Simulation summary

formula  space group  system  experimental value  theory  result
Zn₃SeTe₂  Cc  -  -  PET-OMat-S (machine-learned potential)  bulk modulus 47 GPa
strontium yttrium oxide  Fd3̄m  -  SrY2O4 (Pnma): static permittivity = 15.4 (polycrystal, microwave measurement at 11 GHz)  DFT-PBEsol  static permittivity 13.7
C11b molybdenum digermanide  -  Mn incorporated on the Ge sublattice (MnGe), 5.56% Mn doping  -  DFT-PBEsol  density of states within about 0.4 eV of the Fermi level 0.324 states/eV per atom; spin polarisation near the Fermi level 20.42 %; net spin moment of the cell 3.615 μB; largest spin moment on one atom 3.386 μB
V₂Sn₂S₃Se₅  -  neutral S-site vacancy (v(S)) (site 2 of 3) in a sheet, cell size N_atoms = 36  -  DFT-PBEsol  work function 5.23 eV
InGaAl₈P₈Sb₂  C2  -  -  DFT-PBEsol  mean electron mass 0.37 electron masses
(100)-oriented Nb₆WPd surface  I4/mmm  d_slab = 4.6 Å  -  HSE12  density of states within about 0.2 eV of the Fermi level 0.898 states/eV per atom
Nb₅Ru₆Pt  Immm  -  -  DFT-PBEsol  volume 15.3 Å³ per atom
(001)-oriented MgScGa surface  Pnma  d_slab = 12.4 Å  -  DFT-r2SCAN  work function 3.98 eV
CaZn2Al2  I4/mmm  -  -  r²SCAN+D4  calculated band gap 0.00 eV
Hf₄GePN₂  P6̄m2  -  -  v2-sregTM  density of states within about 0.2 eV of the Fermi level 0.263 states/eV per atom
La₂AsSe  I4₁/amd  -  -  DFT-HSE06  density of states within about 0.2 eV of the Fermi level 0.325 states/eV per atom
(112̄0)-oriented cesium hexafluoroaurate surface  R3̄m  d_slab = 16.1 Å  -  PBEsol+D3  electron affinity 6.71 eV